Computed values

nickel molybdenum sulfide NiMo13S26 (R3, #146) | HSE06+D3 | net spin moment: 0.00 μ_B/atom
scandium cobalt nickel silicide Sc6Co8Ni8Si7 (Fm-3m, #225) | r2SCAN (remark: the magnetic order is undecided) | net spin moment: 0.02 μ_B/atom
scandium zirconium nitride Sc3ZrN4 (Cmmm, #65) | r2SCAN | net spin moment: 0.00 μ_B/atom
NiBi3 (Pnma) | r2SCAN | net spin moment: 0.00 μ_B/atom
Ir9O (Pmmn) | r2SCAN | net spin moment: 0.00 μ_B/atom
C9NaNb12S6 (P-31m, #162) | r2SCAN | net spin moment: 0.00 μ_B/atom
KCa2Ta3O10 (P21/m) | r2SCAN | net spin moment: 0.00 μ_B/atom
manganese cobalt boride MnCoB2 (Amm2, #38) | r2SCAN | net spin moment: 0.88 μ_B/atom [expt.: Co0.5Mn0.5B (alloy, Pnma): saturation moment per atom 0.4245 μB (VSM)]